Simulation summary

Formula & Space group & System & Method & Calculated smallest direct gap [eV] & lab value \\
\hline
GeBiSbTe4 & - & freestanding sheet & hybrid DFT (HSE06) & 0.798 & - \\
Al5C3N & P63/mmc & - & PBE0@PBE & 3.822 & - \\
α-quartz GeO$_{2}$ & - & - & hybrid DFT (HSE06) & 5.392 & band gap 6.6 eV (hexagonal, quartz type) \\
orthorhombic LiBiI$_{4}$ & Imma, No. 74 & - & HSE06@PBE & 2.651 & - \\
PbFCl & P63/mmc & +1% uniaxial strain along [0001] & hybrid DFT (HSE06) & 4.629 & unstrained PbFCl (P4/nmm): optical gap 4.59 eV (single crystal, transmission edge) \\
rhombohedral Cu$_{2}$Cd$_{3}$P$_{10}$ & R3m, No. 160 & +1% uniaxial strain along [1-100], other dimensions held & DFT (PBEsol) & 1.010 & - \\
tetragonal ordered Sn$_{0.5}$Ge$_{0.5}$O & P4/nmm, No. 129 & +1.6% biaxial strain in the (001) plane & HSE06@PBE & 2.604 & - \\
trigonal SnWS$_{3}$Se & P3m1, No. 156 & +1% biaxial strain in the (0001) plane & HSE03 & 1.342 & - \\